{"formula": "ordered FrBa₀.₅Sr₀.₅F₃", "sg": "Fm3̄m", "xc": "HSE", "calculated band gap [eV]": 7.45}
{"formula": "Sn2GeSTe2", "sg": "P3m1", "xc": "TASK", "calculated band gap [eV]": 0.71}
{"formula": "LiFeBr₄", "sg": "I4̄", "xc": "GGA-PBEsol", "mean electron mass [m_e]": 3.47}
{"formula": "LuSeO₃F", "sg": "P2₁/m", "xc": "HSE", "mean distance from Lu to its 7 nearest neighbours [Å]": 2.257}
{"formula": "Sr3Lu2Ag2O5Se2", "sg": "I4/mmm", "xc": "r2SCAN+D3(BJ)", "mean electron mass [m_e]": 0.33}
{"formula": "W₃Ru", "sg": "Pm3̄n", "xc": "PET-OMAD-S (machine-learned potential)", "energy of formation [eV/atom]": 0.08}
{"formula": "CuGa2AsS2", "sg": "I-4m2", "xc": "HSE", "lattice constant a [Å]": 3.857, "lattice constant c [Å]": 16.36, "density [g/cm³]": 4.668, "mean distance to the nearest neighbour [Å]": 2.349}
{"formula": "ordered HgSi₀.₂₅Ge₀.₇₅", "sg": "R3m", "xc": "r2SCAN+SOC", "density of states within about 0.2 eV of the Fermi level [states/eV per atom]": 0.431}
{"formula": "ordered Zr₀.₅Ti₀.₅S₂", "sg": "Imma", "xc": "GGA-PBEsol", "volume [Å³/atom]": 20.6}
{"formula": "BaSrO4", "sg": "Pmmm", "case": "1 + 1 superlattice", "xc": "r²SCAN", "static permittivity": 11.1}
{"formula": "MgCd5Te6", "sg": "P3m1", "xc": "r²SCAN", "lowest optical phonon at the zone centre (negative if imaginary) [cm⁻¹]": 18.62, "mean lattice thermal conductivity at 300 K [W/(m K)]": 4.467, "lattice thermal conductivity across the c axis at 300 K [W/(m K)]": 4.860, "mean lattice thermal conductivity at 300 K with a single isotope of each element [W/(m K)]": 4.545}
{"formula": "MgTaPt₂", "sg": "P4/mmm", "xc": "PET-OMat-S (machine-learned potential)", "elastic constant C44 [GPa]": 104.5, "Poisson's ratio (Hill average)": 0.277, "longitudinal speed of sound in a polycrystal [km/s]": 4.127, "transverse speed of sound in a polycrystal [km/s]": 2.291, "elastic Debye temperature [K]": 300.4}
{"formula": "HfRuRhAl", "sg": "F4̄3m", "xc": "LDA", "energy of formation [eV/atom]": -0.94}
{"formula": "ordered Ga₀.₂Al₀.₈As₀.₈Sb₀.₂", "sg": "Imm2", "xc": "LDA", "mean electron mass [m_e]": 0.35}
{"formula": "ScSbCr2O6", "sg": "R3", "xc": "r²SCAN", "remark": "not the ground state; doubtful", "hole mass (harmonic mean over directions) [m_e]": 4.157}
{"formula": "MgSc₃O", "sg": "Pm3̄m", "xc": "HSE12", "lowest optical phonon at the zone centre (negative if imaginary) [cm⁻¹]": 219.1}
{"formula": "Mn₃CdN", "sg": "Pm3̄m", "xc": "MS2", "remark": "not the ground state", "volume [Å³/atom]": 12.9}
{"formula": "BaCu2O4", "sg": "I41/a", "xc": "GGA-PBEsol", "remark": "doubtful", "static permittivity": 14.6}
{"formula": "NbZr₂C", "sg": "Cmcm", "xc": "HSEsol", "remark": "without LO-TO splitting", "top optical phonon [cm-1]": 525}
{"formula": "dipotassium ditelluride", "sg": "Pbam", "lab value": "KTe (P63/mmc): volume = 42.70 Å³/atom (diffraction)", "xc": "r²SCAN", "volume [Å³/atom]": 36.1}
{"formula": "ordered Zr₀.₅Ti₀.₅Zn₂", "sg": "F4̄3m", "xc": "GGA-PBEsol", "energy of formation [eV/atom]": -0.27}
{"formula": "C15b MgCu₄Sn", "xc": "HSE", "volume [Å³/atom]": 14.7}
{"formula": "TaPtCu", "sg": "P6̄m2", "xc": "MACE-MPA-0 (machine-learned potential)", "bulk modulus [GPa]": 236}
{"formula": "InAl₂P₂As", "sg": "I4̄m2", "case": "uniaxial strain ∥ [110]: -1.2%", "xc": "GGA-PBEsol", "energy relative to the unstrained cell [meV/atom]": 0.716, "uniaxial stress, positive in tension [GPa]": -0.817}
{"formula": "TiMo₃C₂P₂", "sg": "P3m1", "xc": "r2SCAN+SOC", "volume [Å³/atom]": 12.6}
{"formula": "La₂Fe₂Al₂C", "sg": "C2/m", "case": "+1.6% isotropic strain within the (001) plane", "xc": "r²SCAN", "remark": "without LO-TO splitting", "top optical phonon [cm-1]": 838}
{"formula": "NbWB₂", "sg": "Pmc2₁", "xc": "LDA", "energy of formation [eV/atom]": -0.64}
{"formula": "CaMg₃H₄N₄", "sg": "P2", "xc": "HSE", "calculated band gap [eV]": 3.51}
{"formula": "NiSnF₆", "sg": "R3̄", "xc": "r²SCAN", "energy of formation [eV/atom]": -2.55}
{"formula": "Y₆BiO₁₂", "sg": "R3̄", "case": "-4.5% isotropic strain within the (112̄0) plane", "xc": "GGA-PBEsol", "remark": "without LO-TO splitting", "top optical phonon [cm-1]": 671}
{"formula": "CaYIr₂Ga", "sg": "Imm2", "xc": "HISS", "calculated band gap [eV]": 0.00}
{"formula": "Y₃Ni₂O₆", "sg": "I4/mmm", "xc": "TM", "density of states within about 0.4 eV of the Fermi level [states/eV per atom]": 0.191}